Calculated properties

## In4Al2AsPSb4 (C2), at 3 GPa
LDA results
V/N: 28 A^3/atom

## FeLaBa2O6 (Fm-3m)
PBEsol results
remark: not the ground state
V/N: 14 A^3/atom

## AlGaB2P4 (Pm), -1.6% biaxial strain in the (100) plane
HSE06 results
remark: without LO-TO splitting
highest phonon wavenumber at q = 0 (without LO–TO splitting): 760 cm⁻¹

## Ga4AlP2As3 (R3m), -3% biaxial strain in the (0001) plane
SevenNet-l3i5 (machine-learned potential) results
min. optical phonon freq. at Γ (imag. as negative): 42.18 cm⁻¹

## lanthanum vanadate (I4_1/a)
r2SCAN results
formation energy from the elements: -3.3 eV atom⁻¹

## zirconium ditelluride (R-3m), +1.2% uniaxial strain along [11-20]
LDA results
DOS within ~0.2 eV of EF: 0.292 states/eV per atom
average band velocity magnitude at EF: 4.575 10⁵ m/s

## SnSi3 (P-4m2), +3% uniaxial strain along [100], other dimensions held
revM11 results
theoretical Eg (direct): 4.583 eV

## Al2NiPtIr2 (P4mm)
BEEF-vdW results
compression modulus: 210 GPa

## AuScSi (F-43m)
r2SCAN results
V/N: 19 A^3/atom
experiment: AuScSi (P-6m2): volume 17.42 Å³/atom (diffraction)

## B2Al2PAs3 (Cm)
LDA results
remark: doubtful
effective mass of electrons: 0.26 m_0

## AlGa2P3 (I-4m2), at 1.5 GPa
M08-HX results
theoretical band gap: 4.0 eV

## CdAl2SeTe3 (P1)
HSE06 results
theoretical band gap: 2.5 eV

## Sn2PbS2Se (Cmc2_1)
LDA results
V/N: 25 A^3/atom

## AuSI (P-1)
optB88-vdW results
V/N: 30 A^3/atom

## γ-copper iodide (F-43m)
r2SCAN results
theoretical band gap: 1.7 eV
experiment: band gap 3.1 eV (zincblende)

## GaPdBaSi2 (I4mm)
WC results
V/N: 20 A^3/atom

## AlIn2ScN4 (Cmmm), at 6 GPa
mBJ results
theoretical Eg (direct): 2.109 eV

## Ag2ScF5 (Immm), at 3 GPa
r2SCAN results
d_max from F to its first coordination shell: 2.003 Å
volumetric change: -4.779 %

## PtNb5 (C2/m)
PET-MAD-S 1.6 (machine-learned potential) results
G_VRH: 46.08 GPa
modulus of elasticity (Hill average): 125.5 GPa
Voigt-Reuss-Hill Poisson ratio ν_VRH: 0.362
polycrystalline longitudinal sound velocity: 4.528 km s⁻¹
polycrystalline shear wave velocity: 2.108 km s⁻¹
elastic-constant Debye temperature TD: 271.7 K

## AlGaN2 (P3m1)
HSE06 results
remark: doubtful: it includes the strain energy of another functional's geometry
formation energy from the elements: -1.1 eV atom⁻¹

## AlInTeS2 (Cm)
r2SCAN+D3(BJ) results
calculated density: 4.204 g/cm^3
mean NN distance: 2.401 Å
lattice constant a: 13.16 Å
length of lattice vector b: 3.852 Å
unit-cell edge length c: 10.44 Å
∠(a, c) of the conventional cell: 95.28 deg

## Sr2STe (P4/mmm)
PBEsol results
remark: without LO-TO splitting
highest phonon wavenumber at q = 0 (without LO–TO splitting): 171 cm⁻¹

## TaCaNO2 (P4mm)
r2SCAN results
effective mass of electrons: 0.60 m_0

## AlCa3O (Pm-3m), +1% uniaxial strain along [110]
SOGGA results
theoretical band gap: 0.0 eV